{"formula": "orthorhombic ordered Sc0.4In0.4Al0.2N", "sg": "Imm2, orthorhombic", "xc": "PET-MAD-S 1.6 (machine-learned potential)", "enthalpy of formation [eV per atom]": -1.06}
{"formula": "testibiopalladite (PdSbTe)", "xc": "optB86b-vdW", "remark": "doubtful: it includes the strain energy of another functional's geometry", "enthalpy of formation [eV per atom]": -0.36}
{"formula": "AgTlSe", "sg": "Pnma", "xc": "LDA", "remark": "doubtful: it includes the strain energy of another functional's geometry", "enthalpy of formation [eV per atom]": -0.15, "lab value": "formation enthalpy = -74.3 kJ/mol, or -0.2567 eV/atom (298 K, EMF)"}
{"formula": "tetragonal LaB2C2", "sg": "P4/mbm, tetragonal", "xc": "SevenNet-0 (machine-learned potential)", "enthalpy of formation [eV per atom]": -0.52}
{"formula": "GaAl2P3", "sg": "P3m1", "xc": "PBEsol", "enthalpy of formation [eV per atom]": -0.52}
{"formula": "orthorhombic Ru3Ni2Si10", "sg": "Immm, orthorhombic", "xc": "PBE", "enthalpy of formation [eV per atom]": -0.33}
{"formula": "cubic CsKSnCl6", "sg": "F-43m, cubic", "xc": "r²SCAN", "remark": "doubtful: it includes the strain energy of another functional's geometry", "enthalpy of formation [eV per atom]": -1.75}
{"formula": "tetragonal Mg2SO", "sg": "P4/mmm, tetragonal", "xc": "PBE", "enthalpy of formation [eV per atom]": -1.72}
{"formula": "β-LiAl", "sg": "Fd-3m", "xc": "PBE", "enthalpy of formation [eV per atom]": -0.19, "lab value": "formation enthalpy = -48.6 kJ/mol (experimental value quoted from Barin's thermochemical tables)"}
{"formula": "NiAs-type IrSn", "sg": "P63/mmc", "xc": "PBE", "enthalpy of formation [eV per atom]": -0.21}
{"formula": "cubic ordered KTa0.5Nb0.5O3", "sg": "Fm-3m, cubic", "xc": "PBE", "enthalpy of formation [eV per atom]": -2.61}
{"formula": "Mo3Fe3Ge2", "sg": "Pmmm", "xc": "rSCAN", "remark": "doubtful: it includes the strain energy of another functional's geometry", "enthalpy of formation [eV per atom]": 0.06}
{"formula": "rhombohedral ZrTi2NbN4", "sg": "R3m, rhombohedral", "xc": "r²SCAN", "remark": "doubtful: it includes the strain energy of another functional's geometry", "enthalpy of formation [eV per atom]": -1.71}
{"formula": "alpha-MnSO4", "xc": "PBE", "enthalpy of formation [eV per atom]": -1.43, "lab value": "formation enthalpy = -1065.2 kJ/mol, or -1.84 eV/atom (orthorhombic)"}
{"formula": "tetragonal AgReO4", "sg": "I41/a, tetragonal", "xc": "MACE-MPA-0 (machine-learned potential)", "enthalpy of formation [eV per atom]": -1.43, "lab value": "formation enthalpy = -176 kcal/mol (298 K)"}
{"formula": "orthorhombic MnPBr", "sg": "Pca21, orthorhombic", "xc": "PET-OMat-S (machine-learned potential)", "remark": "not the ground state", "enthalpy of formation [eV per atom]": -0.21}
{"formula": "hexagonal SrAg5", "sg": "P6/mmm, hexagonal", "xc": "PET-OMAD-S (machine-learned potential)", "enthalpy of formation [eV per atom]": -0.17}
{"formula": "tetragonal V5CrSi2", "sg": "P-4m2, tetragonal", "xc": "LDA", "remark": "doubtful: it includes the strain energy of another functional's geometry", "enthalpy of formation [eV per atom]": -0.50}
{"formula": "In6As3Sb2P", "sg": "P31m", "xc": "PET-OMAD-S+D3(BJ) (machine-learned potential)", "enthalpy of formation [eV per atom]": -0.07}
{"formula": "Ta3Nb3P4N2", "sg": "C2", "xc": "LAK", "remark": "doubtful: it includes the strain energy of another functional's geometry", "enthalpy of formation [eV per atom]": -0.82}
{"formula": "rhombohedral AlCu", "sg": "R-3m, rhombohedral", "xc": "PBE", "enthalpy of formation [eV per atom]": -0.12, "lab value": "AlCu (η2, C2/m): formation enthalpy = -39.9 kJ/mol"}
{"formula": "rhombohedral Sb2SSeTe", "sg": "R3m, rhombohedral", "xc": "PET-MAD-S 1.6+D3(BJ) (machine-learned potential)", "enthalpy of formation [eV per atom]": -0.25}
{"formula": "triclinic ordered Ga2Te0.5S1.5Se", "sg": "P1, triclinic", "xc": "PBEsol", "enthalpy of formation [eV per atom]": -0.55}
{"formula": "orthorhombic ordered Ta0.25Nb0.75As0.5Sb0.5", "sg": "Pmm2, orthorhombic", "xc": "PET-OMat-S (machine-learned potential)", "enthalpy of formation [eV per atom]": -0.32}
{"formula": "CoAg", "sg": "P4/nmm", "xc": "PBEsol", "enthalpy of formation [eV per atom]": 0.23}
{"formula": "cubic Cu3VSe4", "sg": "P-43m, cubic", "xc": "LDA", "remark": "doubtful: it includes the strain energy of another functional's geometry", "enthalpy of formation [eV per atom]": -0.45}
{"formula": "trigonal ordered Mg0.5Cd0.5Te", "sg": "P3m1, trigonal", "xc": "PET-OMat-S (machine-learned potential)", "enthalpy of formation [eV per atom]": -0.67}
{"formula": "Hf4CN", "sg": "Cmmm", "xc": "PET-OMat-S (machine-learned potential)", "enthalpy of formation [eV per atom]": -0.98}
{"formula": "YAl2InN4", "sg": "Pmmm", "xc": "revPBE", "enthalpy of formation [eV per atom]": -0.67}
{"formula": "La2YAl3O9", "sg": "P-3m1", "xc": "SevenNet-0 (machine-learned potential)", "enthalpy of formation [eV per atom]": -3.30}
{"formula": "monoclinic MoSTe", "sg": "Cm, monoclinic", "xc": "LDA", "remark": "doubtful: it includes the strain energy of another functional's geometry", "enthalpy of formation [eV per atom]": -0.66}
{"formula": "monoclinic Cd2InSbS4Br2", "sg": "Cm, monoclinic", "xc": "PET-MAD-S 1.6 (machine-learned potential)", "enthalpy of formation [eV per atom]": -0.75}